Simulation summary

DFT-r2SCAN predicts that a sheet of TiBr3 (-1.5% uniaxial strain along a shortest lattice vector) has an electron affinity (EA) of 4.98 eV. GFN1-xTB (tight binding) predicts that B$_2$NP (P3m1, No. 156) (at 3 GPa) has a volume of 9.5 Å³ per atom. DFT-PBE predicts that Ni4Cu3In7 (P3m1) (remark: doubtful: it includes the strain energy of another functional's geometry) has a heat of formation of 0.25 eV/atom. SevenNet-l3i5 (machine-learned potential) gives B2 ZnCu a volume of 13.0 Å³ per atom. In the lab, it shows a volume of 12.77 Å³/atom (diffraction). optB88-vdW predicts that zinc blende ZnS (F$\bar{4}$3m, No. 216) has a ν$_H$ of 0.311, a longitudinal wave velocity of the polycrystalline aggregate of 5.300 km/s, a polycrystalline shear wave velocity of 2.775 km/s and an elastic Debye temperature θ$_D$ of 338.8 K. Experimentally, it has a Poisson's ratio of 0.29 (sphalerite, CVD material), a longitudinal speed of sound of 5.31 km/s (sphalerite, mean value for mineral), a transverse speed of sound of 2.78 km/s (from the shear modulus and density) and a Debye temperature of 339 K (zincblende, calorimetric, low-temperature limit). PET-OMat-S (machine-learned potential) predicts that CuPt-ordered InGaSb2 (R3m) (-2.25% biaxial strain in the (0001) plane, other dimensions held) (remark: without LO-TO splitting) has a highest optical phonon frequency at Γ of 204 cm⁻¹. DFT-PBE predicts that Li$_2$RhMn (Fm$\bar{3}$m, No. 225) (at 3 GPa) has a net magnetic moment μ of 1.13 μB/atom. HSE03 gives a sheet of HfZrS2Se2 (+2% biaxial strain in its plane) a theoretical min. direct gap of 1.525 eV. DFT-PBE gives beta1-divanadium hydride (+1.5% biaxial strain in the (001) plane) an a-axis length of 4.509 Å, a b lattice parameter of 3.000 Å, a lattice constant c of 4.402 Å, a volumetric mass density of 5.785 g/cc, an average nearest-neighbor distance ⟨d$_{NN}$⟩ of 1.799 Å and a smallest first-neighbour distance of hydrogen of 1.799 Å. In the lab, V2H (C2/m) shows a = 4.457, b = 3.002, c = 4.476 Å (powder, 300 K, on the paper's own axes). GFN1-xTB (tight binding) predicts that Al4P2AsSb (Cm) has a volume of 22.2 Å³ per atom. PET-OMat-S (machine-learned potential) gives Sr$_3$SeTe$_2$ (P$\bar{6}$m2, No. 187) (remark: without LO-TO splitting) a highest optical phonon frequency at Γ of 166 cm⁻¹. EAM (force field) predicts that Ti3Mo3Co7 (R3m) (-0.75% biaxial strain in the (11-20) plane) has an elastic strain energy of 1.362 meV/atom and an average in-plane normal stress (+ tensile, − compressive) of -2.163 GPa.